In the lab, SrCaGe (Pnma) shows a volume of 30.77 Å³/atom (diffraction). r²SCAN predicts that orthorhombic SrCaGe (Pnma, orthorhombic) has a volume per atom of 31.0 A^3/atom. r²SCAN predicts that rhombohedral Ba2PBr (R-3m, rhombohedral) has a volume per atom of 37.7 A^3/atom. r2SCAN+U predicts that Na4Co3FeO8 (R-3m) has a volume per atom of 9.4 A^3/atom. r²SCAN gives TiNiSi (P63mc) a total magnetic moment per atom of 0.00 μB per atom. r²SCAN predicts that orthorhombic BaNiN (Pnma, orthorhombic) has a crystal density of 5.86 g/cm³, a signed distance to the hull of all other phases (positive above) of -46 meV per atom, a cohesion energy of 4.42 eV/atom and a density of states at the Fermi level of 0.12 per eV per atom. As measured, KLa2CuS6 (C2/c) has a band gap of 2.4 eV (powder, 295 K, diffuse reflectance). HSE predicts that monoclinic KLa2CuS6 (C2/c, monoclinic) has a calculated min. direct gap of 2.42 eV. Measurements on Mn2O3 (γ, I41/amd) find a Curie-Weiss temperature of -150 K (approximate). r2SCAN+U fit to orders predicts that orthorhombic Mn2O3 (Pca21, orthorhombic) (transition: Néel) has a Weiss constant from a fit to ordered spin states of 162 K. r2SCAN+rVV10 predicts that K2CoO2 (I4/mmm) has a calculated energy band gap of 0.14 eV. r²SCAN gives Hf2OsAl (Fm-3m) a total magnetic moment per atom of 0.00 μB per atom. r²SCAN predicts that orthorhombic SrIrIn2 (Cmcm, orthorhombic) has a total magnetic moment per atom of 0.00 μB per atom. r²SCAN gives Ca2MnOsO6 (P21/c) a volume per atom of 11.3 A^3/atom. HSE predicts that tetragonal NaTlTe2 (I4/mcm, tetragonal) has a calculated min. direct gap of 0.41 eV. r2SCAN+rVV10 predicts that cubic CsAg3TiO4 (P-43m, cubic) has a formation energy per atom of -1.33 eV/atom. r²SCAN gives tetragonal NpP2 (I4mm, tetragonal) a largest site-resolved magnetic moment of 3.07 μB, a magnetization of 0.02 T, an unsigned degree of spin polarisation at E_F of 7 % and an E(lowest non-FM order) − E(FM) of -9 meV per magnetic atom. When Li2O2 (P63/mmc) is measured, the formation enthalpy is -634.3 kJ/mol (298.15 K). When LiO (P63/mmc) is measured, the volume is 8.37 Å³/atom (diffraction). a learned potential, on a structure that the potential relaxed and DFT didn't gives monoclinic LiO (C2/m, monoclinic) a mean atomic volume of the structure optimised with a machine-learned potential and not with DFT of 8.72 A^3/atom, a MLIP formation energy (MLIP-relaxed structure, no DFT relaxation) of -1.623 eV/atom and a ΔE_MLIP vs. competing phases (MLIP-relaxed, not DFT-relaxed) of 21 meV per atom. GGA-PBE gives monoclinic Cu2TiTe3 (C2/m, monoclinic) a crystal density of 6.45 g/cm³, a signed distance to the hull of all other phases (positive above) of -21 meV per atom, a cohesion energy of 3.68 eV/atom and a density of states at the Fermi level of 0.08 per eV per atom.